Calculations on t-lanthanum niobate with HSE12s yield a calculated smallest direct gap of 6.215 eV. Measurements on LaNbO4 (monoclinic fergusonite, C2/c) find a band gap of 4.35 eV (powder, UV-vis diffuse reflectance).
With DFT-PBEsol, we obtain for a thin film exposing the (110) face of IrCo2Al (~7 Å thick, outermost Al replaced by Ag) a mean distance to the nearest neighbour of 2.490 Å, a height between the outermost atoms of 6.135 Å and a distance from a replaced site to the nearest atom of the rest of the film of 2.627 Å.
With Stillinger-Weber (force field), we obtain for ZnHg3S2TeSe (Imm2) an elastic Debye temperature of 193.2 K.
With DFT-HSE06, we obtain for v_In (q = 0) (site 5 of 5) in monoclinic ordered InP0.4As0.6 (Cm, No. 8) (periodic cell with 30 atoms) (remark: doubtful: the moment doesn't fit the electron count, so bands are partly filled on this k-mesh) a calculated widest gap near the Fermi level of 0.246 eV, a calculated gap between filled and empty levels of 0.000 eV, a net spin moment of the cell of 0.750 μB and a largest spin moment on one atom of 0.322 μB. Experimentally, InP0.4As0.6 (alloy, F-43m) has a band gap of 0.79 eV (film, 77 K, photoluminescence).